orthorhombic FeRhPdAl (space group Pmmm) was studied in GGA-PBEsol (remark: not the ground state), where its mass per unit volume equals 9.077 g/cm3, its avg. NN distance r$_{NN}$ equals 2.581 Å, its length of lattice vector a equals 2.909 Å, its cell parameter along the b axis equals 4.265 Å, its c lattice constant equals 4.307 Å and its mean Pd-site bond distance (CN = 12) equals 2.717 Å.
NiAs-type MnSb was studied in GGA-PBE, where its volume per atom equals 20 A^3/atom. Experiment gives it a volume of 21.42 Å³/atom (diffraction).
Within r²SCAN, HfZrWC (space group P-6m2) is found to have a mean density of states in a window of roughly ±0.2 eV centred on E$_{F}$ of 0.809 states/eV per atom.
tetragonal MgSn$_{3}$O$_{4}$ (space group P4mm) was studied in rev-vdW-DF2, where its effective mass of electrons equals 0.49 m_e.
hexagonal ordered Si$_{0.5}$Sn$_{0.5}$ (space group P6$_{3}$mc) was studied in GW (G₀W₀@PBE), where its theoretical bandgap equals 0.6 eV.
Within PET-MAD-S 1.6 (machine-learned potential), hexagonal HfMoN$_{2}$ (space group P$\bar{6}$m2) (under biaxial strain of -2% in the (0001) plane) is found to have a volume per atom of 10 A^3/atom.
tetragonal In$_{2}$AlP$_{2}$As (space group I$\bar{4}$m2) was studied in GFN1-xTB (tight binding), where its Voigt–Reuss–Hill shear modulus equals 22.73 GPa, its Young's modulus (Voigt–Reuss–Hill average) equals 61.13 GPa, its second-order elastic constant C$_{11}$ equals 104.0 GPa, its second-order elastic constant C$_{12}$ equals 40.74 GPa, its second-order elastic constant C$_{13}$ equals 55.04 GPa and its second-order elastic constant C$_{33}$ equals 81.42 GPa.
La2PbSnS6 (space group P21/c) (-1.2% uniaxial strain along [100]) was studied in PET-OMat-S (machine-learned potential), where its volume per atom equals 26 A^3/atom.
trigonal ordered ZnSe$_{0.5}$Te$_{0.5}$ (space group P3m1) (uniaxially strained by -1.2% along [0001]) was studied in GGA-PBE, where its directional harmonic mean hole mass ⟨1/m$_{h}$*⟩⁻¹ equals 0.236 m_e, its strain energy equals 1.133 meV/atom and its σ (uniaxial, tension positive) equals -1.055 GPa.
Within WC, rhombohedral LaAlO$_{3}$ (space group R$\bar{3}$) (remark: doubtful) is found to have a directional harmonic mean hole mass ⟨1/m$_{h}$*⟩⁻¹ of 1.849 m_e.
A sheet of WSSe (+0.75% biaxial strain in its plane) was studied in GGA-PBE (remark: doubtful), where its electron affinity equals 4.2 eV.
tetragonal In$_{4}$GaSbAs$_{4}$ (space group I4mm) was studied in SevenNet-l3i5 (machine-learned potential), where its lowest zone-center optical phonon frequency (negative if imaginary) equals -87.70 1/cm.
orthorhombic TaVCN (space group Pmm2) was studied in r²SCAN, where its volume per atom equals 10 A^3/atom.
Within GGA-PBE, HfZrTi2Cr8 (space group P3m1) is found to have a volume per atom of 14 A^3/atom.
Within PBE+D3(BJ), rhombohedral Sb$_{2}$Se$_{2}$Te (space group R$\bar{3}$m) (uniaxially strained by -1.5% along [1$\bar{1}$00]) is found to have a ⟨ε$_{⊥}$⟩ of 0.498 %.
Within r²SCAN, zinc-blende SiGe (space group F-43m) (+3.6% shear strain between [110] and [001]) is found to have a theoretical bandgap of 0.6 eV. Experiment gives Si0.5Ge0.5 (alloy, amorphous) an optical gap of 1.43 eV (film, hydrogenated a-Si,Ge:H, about 50 at.% Ge, magnetron sputtered, Tauc plot).